IrCoSi (P4/nmm) by PET-OMat-S (machine-learned potential) -> average volume per atom 13 Å³/atom
ZrTiTe2 (P-6m2), 1 + 1 superlattice by DFT-PBEsol -> average volume per atom 22 Å³/atom
SnSb (Pmna), 4 + 4 superlattice by PET-OMAD-S (machine-learned potential) -> average volume per atom 28 Å³/atom; vs expt.: SnSb (Fm-3m): volume = 28.79 Å³/atom (diffraction)
Sr₂Pt₆BC (P4mm), periodic 2/2 multilayer by DFT-HSE06 -> average volume per atom 16 Å³/atom
NbMoIr2Co4 (Pm), 1 + 1 superlattice by BEEF-vdW -> average volume per atom 13 Å³/atom
ordered Ca₃Si₀.₅Ge₀.₅O (P4/mmm), periodic 2/2 multilayer by MS1 -> average volume per atom 21 Å³/atom
DyH3 (P63/mmc) by MACE-MPA-0 (machine-learned potential) -> average volume per atom 9 Å³/atom
Pd₂AgGa (P4/mmm) by SevenNet-l3i5 (machine-learned potential) -> average volume per atom 16 Å³/atom
PtMn₂Ni₂ (P4/n), periodic 2/2 multilayer by DFT-PBEsol -> average volume per atom 11 Å³/atom
Co₂AlSi₂ (P3̄m1) by SevenNet-l3i5 (machine-learned potential) -> average volume per atom 12 Å³/atom
C15 Laves phase TaV₂ by vdW-DF3-opt1 -> average volume per atom 15 Å³/atom; vs expt.: volume = 15.29 Å³/atom (diffraction)
Sc₃Cu₂ (P3̄m1) by PET-MAD-S 1.6 (machine-learned potential) -> average volume per atom 20 Å³/atom